Calculated properties

We ran SCAN+rVV10 on SrSnS₂F(100) surface (P4/nmm) (5.8 Å thick layer) and found that its electron work function is 4.97 eV.
When Ti₂W(010) surface (P2₁/m) (6.7 Å thick layer) is calculated with DFT-HSE06, the DOS near EF (about ±0.2 eV) is 0.947 states/eV per atom.
When a Sn atom occupying a Ti lattice site (Sn_Ti) in 1T-TiS₂ (P3̄m1) (on 1 of 9 sublattice sites) is calculated with r2SCAN+D3(BJ), the a-axis lattice constant is 3.443 Å, the lattice parameter c is 5.727 Å, the average distance from the dopant site to its 6 nearest neighbors is 2.530 Å and the change in average atomic volume is 2.837 %.
We ran HSE06+D3 on Mo4S5Se2Te (Pm) and found that its a-axis lattice constant is 6.778 Å, its b-axis length is 3.213 Å, its lattice parameter c is 11.08 Å, its ρ_calc is 5.942 g cm⁻³, its ⟨dNN⟩ is 2.423 Å and its interaxial angle β in the conventional cell is 106.0 deg.
We ran PBEsol+SOC on TaRh(100) surface (Pmma) (6.8 Å thick layer) and found that its electron work function is 4.78 eV.
We ran DFT-HSE06 on Y₃InN (Pm3̄m) and found that its DOS near EF (about ±0.4 eV) is 0.352 states/eV per atom.
We ran PBEsol+DMFT on a Mg atom occupying an In lattice site (Mg_In) in B2 RhIn (on 1 of 16 sublattice sites) and found that its largest long-lived d-shell local moment in the paramagnetic state is 0.069 Bohr magnetons and its highest instantaneous on-site magnetic moment of the d electrons is 1.143 Bohr magnetons.
When SrRuP (P4/nmm) is calculated with MS1, the DOS near EF (about ±0.2 eV) is 0.514 states/eV per atom.
When Nb₅W₄Al (P4/mmm) is calculated with BEEF-vdW, the theoretical band gap Eg is 0.00 eV.
When a neutral Si-on-Pt antisite defect (Si_Pt) (site 4 of 4) in TiPt₄Pd₃Si₈ (Pm) (32-atom cell, μi = μi(pure element)) is calculated with DFT-PBEsol, the formation enthalpy is 2.78 eV.
When a B atom occupying a C lattice site (B_C) (next to 3 Hf, 2 Nb and 1 Ta) in Hf₃Ta₂NbC₆ (P1̄) (on 1 of 12 sublattice sites) is calculated with DFT-r2SCAN, the energy of substitution is 0.60 eV.
We ran DFT-r2SCAN on a 2D slab of Si₂Te and found that its theoretical HOMO-LUMO energy gap ΔEHL is 0.000 eV.
When a neutral Zn-on-Al antisite defect (Zn_Al) (next to 6 Al and 6 Zn) in Zn₂Al₃ (P3̄m1) (periodic cell with 35 atoms) is calculated with DFT-PBEsol, the DOS near EF (about ±0.4 eV) is 0.369 states/eV per atom.
When a neutral W-on-Ti antisite defect (W_Ti) (14-fold site) in Ti₂V₅W₅ (P3m1) (36-atom cell, μi = μi(pure element)) is calculated with DFT-HSE06 (remark: doubtful: it includes the strain energy of another functional's geometry), the formation enthalpy is -0.43 eV.
When InPO₄ (I4̄) is calculated with DFT-PBEsol, the K0 is 17 GPa. In experiments on InPO4 (Cmcm), the bulk modulus is 97 GPa (powder, synchrotron XRD in a diamond anvil cell).
When a film, in (001) orientation, of PtCu₄ (ca. 7 Å thick) is calculated with DFT-PBEsol, the electron work function is 4.91 eV.
When Pt₅Cu(100) surface (C2/m) (17.4 Å thick layer) is calculated with DFT-HSE06 (remark: doubtful: it includes the strain energy of another functional's geometry), the γ_surf is 1.94 J m⁻².
When a neutral In-site vacancy (V_In) (site 1 of 2) in ScInN₂ (Pmmm) (periodic cell with 24 atoms) is calculated with r2SCAN-L (remark: doubtful: the moment doesn't fit the electron count, so bands are partly filled on this k-mesh), the total spin magnetic moment of the cell is 2.716 Bohr magnetons and the largest local magnetic moment (spin contribution) is 0.379 Bohr magnetons.
When F substituting for O in CsZn2BO3Cl2 (R32) (1 in 12) is calculated with DFT-r2SCAN, the energy of substitution is 2.39 eV.
We ran DFT (LDA) on Ta₃W₂Mo₃(010) surface (Immm) (9.0 Å thick layer) and found that its electron work function is 4.55 eV.
When Fe₃Al (P6₃/mmc) is calculated with DFT (LDA) (remark: doubtful: it includes the strain energy of another functional's geometry), the ΔEf is -0.13 eV atom⁻¹. Measurements on Fe3Al (Fm-3m) find a formation enthalpy of -78 kJ/mol (assessed experimental data).
We ran optPBE-vdW on a Fe atom occupying a Ga lattice site (Fe_Ga) (next to 1 In, 1 S and 2 Se) in a sheet of InGa₃Se₃S (on 1 of 12 sublattice sites) and found that its E_vac − E_CBM is 5.07 eV.
We ran HISS on Zr₃NbN₄(112̄0) surface (R3̄m) (4.8 Å thick layer) and found that its electron work function is 3.04 eV.
We ran HSE06+D3(BJ) on In₆Ga₂TeSe₅S₂ (Cm) and found that its theoretical band gap Eg is 1.00 eV.
When an O atom occupying a N lattice site (O_N) (site 2 of 3) in Nb₅WC₃N₃ (P3m1) (on 1 of 12 sublattice sites) is calculated with DFT-r2SCAN, the DOS near EF (about ±0.4 eV) is 0.339 states/eV per atom.
When LaYO₄(010) surface (Cm) (5.9 Å thick layer) is calculated with DFT-HSE06, the E_vac − E_CBM is 0.92 eV.
When a neutral P-site vacancy (V_P) (site 5 of 5) in Ga₅AlNP₅ (Pm) (periodic cell with 24 atoms) is calculated with DD-r2SCANH (remark: doubtful), the total spin magnetic moment of the cell is 0.250 Bohr magnetons and the largest local magnetic moment (spin contribution) is 0.046 Bohr magnetons.
When Cu₃Ge(311) surface (Pm3̄m) (5.5 Å thick layer) is calculated with DFT (LDA), the DOS near EF (about ±0.2 eV) is 0.322 states/eV per atom.
When a neutral As-site vacancy (V_As) in GaAl₂P₂As (Cm) (36-atom cell, μi = μi(pure element)) is calculated with DFT-PBEsol, the formation enthalpy is 3.66 eV.
We ran SG4 on Ge substituting for In (site 2 of 6) in In6Ga2As7Sb (Cm) (1 in 18) (remark: doubtful: it includes the strain energy of another functional's geometry) and found that its energy of substitution is 0.79 eV.
When CaPtCuGa₂ (I4̄m2) is calculated with DFT-r2SCAN, the cell volume per atom is 18.2 Å³/atom.
We ran DFT-r2SCAN on a B atom occupying a C lattice site (B_C) (4-fold site) in Ca₃C₃Cl₂ (Cmcm) (8.33% B doping) and found that its total spin magnetic moment of the cell is 1 Bohr magnetons and its largest local magnetic moment (spin contribution) is 0.156 Bohr magnetons.